Simulation summary

With r²SCAN, we obtain for IrMnLiSb in F-43m a modulus of elasticity in shear of 48 GPa and a modulus of elasticity in tension of 129 GPa.
Calculations on GaV in Pmma with r²SCAN yield a ρ of 6.95 g/cm^3, a signed distance to the hull of all other phases (positive above) of 59 meV atom⁻¹, a cohesion energy of 4.00 eV per atom and a DOS at E<sub>F</sub> of 0.66 per eV per atom.
Calculations on FeLiO<sub>3</sub> in Fddd with r²SCAN+U yield a ΔE<sub>f</sub> of -1.40 eV per atom.
With PBEsol+DMFT at 600 K with a fixed double counting, paramagnetic, we obtain for Bi<sub>2</sub>CrTi<sub>4</sub>Li in I4/mcm (double counting: fixed, kelvin: 600) a gap in the paramagnetic DMFT spectral function of 0.0 eV, a DMFT mass renormalization of 1.3, a Sommerfeld coefficient γ per formula unit from DMFT of 16.5 mJ/(mol K²), a DMFT long-time local moment along one axis in the paramagnetic state, maximum over sites of 0.2 μ_B and a highest DMFT-calculated instantaneous local moment along the quantization axis of 2.03 μ_B.
Calculations on Ni<sub>2</sub>SiO<sub>4</sub> in P-3 with r²SCAN+U (remark: the magnetic order is undecided) yield a total magnetic moment per atom of 0.00 μ_B/atom.
With GGA-PBE, we obtain for calcite-type FeBO<sub>3</sub> an atomic volume of 9.2 Å³ per atom. Experimentally, it has a volume of 8.95 Å³/atom (diffraction).
Calculations on WCr<sub>11</sub>O<sub>18</sub> in P3 with r²SCAN+U yield a ΔE<sub>f</sub> of -2.30 eV per atom.
With HSE, we obtain for Rb2Mg3GeP4 in C222 a theoretical VBM–CBM gap of 1.64 eV.
With LAK, we obtain for Na<sub>3</sub>P in Fm-3m a total magnetic moment per atom of 0.00 μ_B/atom.
Calculations on Al<sub>2</sub>La<sub>2</sub>Si<sub>3</sub> in R-3m with r²SCAN yield a ρ of 4.08 g/cm^3, a signed distance to the hull of all other phases (positive above) of 131 meV atom⁻¹, a cohesion energy of 4.66 eV per atom and a DOS at E<sub>F</sub> of 0.31 per eV per atom.
Calculations on Co<sub>2</sub>SiO<sub>4</sub> in I-42d with r²SCAN yield a largest atomic magnetic moment of 2.44 μ_B, a spontaneous magnetization of 0.00 T and an energy by which FM order is favored over the best competing order of -17.5 meV per magnetic atom. In experiments on Co2SiO4 (olivine, Pnma), the ordered moment is 3.86 μB (single crystal, for Co, 2.5 K, Co1 site (0,0,0), total moment, single-crystal neutron diffraction).
With r²SCAN+rVV10, we obtain for Bi<sub>3</sub>PbMg<sub>2</sub>Rb<sub>3</sub> in Pmmn a bulk modulus B of 21 GPa.